When YCu<sub>2</sub>Sn<sub>2</sub>(112) (space group P4/nmm) is calculated with r2SCAN, the work function is 4.27 eV.

We ran HSE06 with spin-orbit coupling where it matters, at 300 K on BaZnGeSe4 (space group Ama2) and found that its density-of-states mass of the electrons in HSE06 is 0.43 mₑ.

When Al4CON2 (space group I-42m) is calculated with GW (G0W0 from r2SCAN), the computed band gap is 3.70 eV.

We ran G0W0 from r2SCAN (with r2SCAN's spin-orbit coupling added) on Sc2S3-type Lu<sub>2</sub>Se<sub>3</sub> and found that its computed least direct gap by G0W0 with spin-orbit coupling is 2.52 eV and its computed excess of the least direct gap over the band gap by G0W0 with spin-orbit coupling is 0.00 eV.

Measurements on VPt3 (I4/mmm) find a volume of 14.36 Å³/atom (diffraction). We ran r2SCAN on D022 VPt<sub>3</sub> and found that its volume is 14.7 Å³/atom.

When CaLaAgF<sub>6</sub>(10-10) (space group P3) is calculated with r2SCAN (remark: may be polar), the surface energy is 0.70 J/m2.

We ran PBEsol on Hf2Te (space group C2/m) and found that its magnetic moment is 0.00 μB/atom.

We ran r2SCAN+U on CuCdVO<sub>4</sub>(100) (space group Cmcm) and found that its surface energy is 0.70 J/m2.

When Ba<sub>5</sub>Bi<sub>3</sub>F (space group I4/mcm) is calculated with r2SCAN+rVV10, the formation energy is -1.72 eV/atom.

When Li<sub>2</sub>MgO<sub>2</sub> (space group P-3m1) is calculated with G0W0 from r2SCAN, the computed excess of the least direct gap over the band gap by G0W0, before the exciton is 0.00 eV.

When Na<sub>5</sub>Ag<sub>2</sub>Tl<sub>5</sub>(11-26) (space group R-3m) is calculated with r2SCAN, the work function is 3.03 eV.

When Ti<sub>6</sub>ON<sub>2</sub> (space group Pnnm) is calculated with r2SCAN, the volume is 12.2 Å³/atom.